Calculated properties

Formula & Symmetry & System & Functional & Remark & Result & experiment \\
\hline
orthorhombic titanium vanadium silicide (TiVSi4) & F222, No. 22 & - & WC & - & calculated energy gap 0.00 eV & - \\
rhombohedral Al2PAs & R3m, No. 160 & neutral interstitial Li atom (Li_i), supercell size: 28 atoms & DFT-PBEsol & - & calculated maximum bandgap in the neighbourhood of the Fermi energy 1.221 eV; calculated ε(lowest unoccupied) − ε(highest occupied) 0.000 eV & - \\
Pt2GeSi & - & (100)-oriented slab, ~7 Å thick, indexed on the ordered crystal's axes, outermost Ge replaced by Ti & DFT-PBEsol & - & mean nearest-neighbour (NN) spacing 2.425 Å; height difference Δz between the highest and lowest atoms 5.547 Å; nearest-neighbour distance from a substitution site to the rest of the slab 2.502 Å & - \\
rhombohedral indium aluminum oxide (InAl3O6) & R3, No. 146 & neutral Al-site vacancy (VAl) (site 2 of 3), supercell size: 40 atoms & RPBE & - & net μ_spin per cell 3 μ_B; largest local magnetic moment (spin contribution) 0.309 μ_B & - \\
Mg2TeSe & P-4m2 & Br substituting for Te, 1 in 8 & DFT-PBE & - & energy of substitution 0.61 eV & - \\
monoclinic Zn5S3Te2 & C2, No. 5 & - & HSE06@PBE & - & calculated Eg (direct) 2.536 eV & - \\
byströmite (MgSb2O6) & - & neutral Sb on the Mg site (SbMg), supercell size: 36 atoms & DFT (r2SCAN) & - & average displacement of first-nearest-neighbor atoms away from the defect site 0.106 Å; max. displacement of host atoms 0.143 Å & - \\
wurtzite ZnTe(10-10) surface & P63mc, No. 186 & 3.7 Å thick film & HSE06@PBE & - & ionization potential (IP) 5.87 eV & ZnTe (cubic): ionisation energy = 5.76 eV (298 K, photoelectric threshold) \\
barium aluminum silicide (Ba3Al2Si2) & - & (010)-oriented slab, thickness of about 10 Å, with substitution of the outermost Ba by La & DFT-PBE & - & mean nearest-neighbour (NN) spacing 2.862 Å; height difference Δz between the highest and lowest atoms 7.873 Å; nearest-neighbour distance from a substitution site to the rest of the slab 3.195 Å & - \\
monoclinic W3S4Se2 & Cm, No. 8 & two-dimensional (2D) nanosheet, thickness 1 layer & PBE+D3(BJ) & - & cleavage energy Ecl 0.57 J m⁻² & - \\
rhombohedral Al2CS(11-20) surface & R3m, No. 160 & 8.6 Å thick film & DFT (r2SCAN) & - & EA 3.86 eV & - \\
bcc Fe(110) surface & - & 9.8 Å thick film & DFT-PBEsol & - & vacuum work function 4.96 eV & work function = 5.12 eV ((110) face) \\
trigonal WSeTe & P-3m1, No. 164 & two-dimensional (2D) nanosheet, 3 ML & PBE+rVV10L & doubtful & ionization potential (IP) 4.19 eV & - \\
chalcopyrite GaAgS2(110) surface & - & 7.9 Å thick film & DFT (LDA) & - & calculated energy gap 1.67 eV & bulk GaAgS2 (chalcopyrite, I-42d): band gap = 2.76 eV \\
monoclinic indium gallium phosphide (InGa4P5) & Cm, No. 8 & (010) face, 3.9 Å thick film & DFT (LDA) & - & ionization potential (IP) 5.77 eV & - \\
monoclinic magnesium zinc sulfide (MgZn3S4) & Pm, No. 6 & As substituting for S (AsS) (site 1 of 4), sublattice concentration 1/16 & revTPSS & - & net μ_spin per cell 1 μ_B; largest local magnetic moment (spin contribution) 0.295 μ_B & - \\
rhombohedral scandium indium gallium oxide (ScInGa2O6) & R3, No. 146 & - & DFT (LDA) & doubtful & hole conductivity effective mass (directional harmonic mean) 1.850 m₀ & - \\
cubic MnFePtGa intermetallic & F-43m, No. 216 & (110) face, 4.2 Å thick film & DFT-PBE & - & magnetic moment 1.66 μ_B/atom & - \\
hexagonal NiPt intermetallic & P-6m2, No. 187 & - & DFT-PBEsol & - & DOS near EF (about ±0.2 eV) 1.694 states/eV per atom; spin polarization around the Fermi energy -74.31 %; largest local magnetic moment (spin contribution) 0.801 μ_B & Ni0.5Pt0.5 (alloy, Fm-3m): ordered moment = 0.28 μB (for Ni, magnetic diffuse neutron scattering) \\
orthorhombic Sn4PbSeTe4 & Fmm2, No. 42 & Bi substituting for Te (BiTe) (site 2 of 4), sublattice concentration 1/12 & revPBE & doubtful & net μ_spin per cell 0.347 μ_B; largest local magnetic moment (spin contribution) 0.099 μ_B & - \\
I-WCu2S4 & - & two-dimensional (2D) nanosheet, 3 ML & DFT (LDA) & - & calculated Eg (direct) 1.906 eV & - \\
corundum-type In2O3(0001) surface & - & 4.8 Å thick film & DFT-PBE & - & EA 4.41 eV & In2O3 (Ia-3): electron affinity = 4.45 eV \\
Pb2CdS2Se & P-3m1 & neutral S vacancy, 24-atom cell & HSE06@PBE & - & calculated maximum bandgap in the neighbourhood of the Fermi energy 0.659 eV; calculated ε(lowest unoccupied) − ε(highest occupied) 0.176 eV & - \\
As3SbSe3Te3 & - & two-dimensional (2D) nanosheet & DFT-PBEsol & - & mean nearest-neighbour (NN) spacing 2.683 Å; height difference Δz between the highest and lowest atoms 6.993 Å; a-axis length 3.929 Å; lattice parameter b 6.844 Å; avg. distance from As to its 6 NNs 2.825 Å & - \\